Calculated properties

Calculations on Pd3PtNi8 in C2/m with EAM (force field) yield a softest optical mode frequency at q = 0 (negative if unstable) of 71.64 cm-1.
With GGA-PBEsol, we obtain for A15 Nb3Au (keeping the Nb3Rh lattice) a DOS near EF (about ±0.2 eV) of 1.306 states/eV per atom.
Calculations on Ta2SbVO10 in Pm with GGA-PBEsol yield a calculated band gap of 0.88 eV.
With PBE+D3(BJ), we obtain for AlBNAs in P-6m2 a softest optical mode frequency at q = 0 (negative if unstable) of -130.2 cm-1.
Calculations on fluorite-type TiH2 with GGA-PBEsol (remark: without LO-TO splitting) yield a highest Γ-point phonon frequency of 1317 cm-1.
With HSE06@PBE, we obtain for ordered Sn0.5Ge2.5N4 in R-3m (under biaxial strain of -1.6% in the (11-20) plane) a calculated direct gap Eg,dir of 2.767 eV.
Calculations on K3IBr2 in P-3m1 with LDA yield a modulus of rigidity (Hill average) of 9.24 GPa, a polycrystalline Young's modulus (Hill) of 23.75 GPa, an elastic tensor component C11 of 30.52 GPa, an elastic tensor component C12 of 9.93 GPa and an elastic tensor component C13 of 15.06 GPa.
Calculations on C40 CrSi2 in P6222 with GGA-PBE yield a volume per atom of 11.8 Å3/atom. When it is measured, the volume is 12.02 Å³/atom (diffraction).
Calculations on FePt in Pm-3m (keeping the FeNi lattice) with r²SCAN yield a magnetization M of 1.69 μ_B/atom. Measurements on unstrained FePt (L1_0, P4/mmm) find a saturation moment per atom of 1.7 μB (approximate value, magnetometry).
With GGA-PBE, we obtain for wurtzite GaP (under biaxial strain of +1% in the (0001) plane) (remark: without LO-TO splitting) a highest Γ-point phonon frequency of 351 cm-1. Experimentally, unstrained GaP (zinc blende, F-43m) has a highest zone-centre phonon of 367 cm⁻¹ (Raman spectroscopy).
Calculations on Mg2CdZn3O6 in Cm with rSCAN (remark: doubtful) yield a hole effective mass (harmonic mean over directions) of 0.930 mₑ.
With r2SCAN+D3(BJ), we obtain for GaAlSeS in P3m1 (+2.4% biaxial strain in the (0001) plane) a volume per atom of 24.0 Å3/atom.
Calculations on MgGeN2 in R3m with PW91 yield a formation energy per atom of -0.52 eV per atom.
Calculations on Co22InC6 in F-43m with GGA-PBE yield a formation energy per atom of 0.10 eV per atom.
With GGA-PBE, we obtain for NbMoSe2S2 in P3m1 (remark: doubtful: it includes the strain energy of another functional's geometry) a formation energy per atom of -0.84 eV per atom.
With vdW-DF-cx, we obtain for CrTaTe4 in P2/m (spins ferromagnetic) (remark: doubtful: it includes the strain energy of another functional's geometry) a formation energy per atom of -0.22 eV per atom.
Calculations on Mg2TiGeO6 in R3 (uniaxial strain ∥ [0001]: +0.5%) with LDA yield an average transverse strain of -0.099 %.
Calculations on Mo2S3Te in P3m1 (+0.75% uniaxial strain along [0001]) with LDA yield an E_strain of 0.129 meV/atom and a stress along the uniaxial loading direction (positive for tension) of 0.407 GPa.
Calculations on SnC2O6 in C222 with HSE06@PBE yield a calculated direct gap Eg,dir of 3.827 eV.
With r²SCAN, we obtain for ordered W0.5Mo0.5N in Pmm2 a volume per atom of 10.1 Å3/atom.
With GGA-PBE, we obtain for a sheet of ordered GeS0.5Se0.5 (biaxial in-plane strain ε = +1.2%) an E_strain of 1.478 meV/atom and an avg. in-plane σ2D (tension > 0) of 0.565 N/m.
With revPBE+D3(BJ), we obtain for a sheet of GaS (uniaxially strained in-plane by -0.8%, normal to a shortest lattice vector) an IP of 6.27 eV.
Calculations on In3AsSb2 in I-4m2 with GGA-PBEsol yield a softest optical mode frequency at q = 0 (negative if unstable) of 35.16 cm-1.
With PET-MAD-S 1.6 (machine-learned potential), we obtain for RbScO2 in P63/mmc (-3% biaxial strain in the (0001) plane) a volume per atom of 13.9 Å3/atom. As measured, unstrained RbScO2 (P63/mmc) has a volume of 14.63 Å³/atom (diffraction).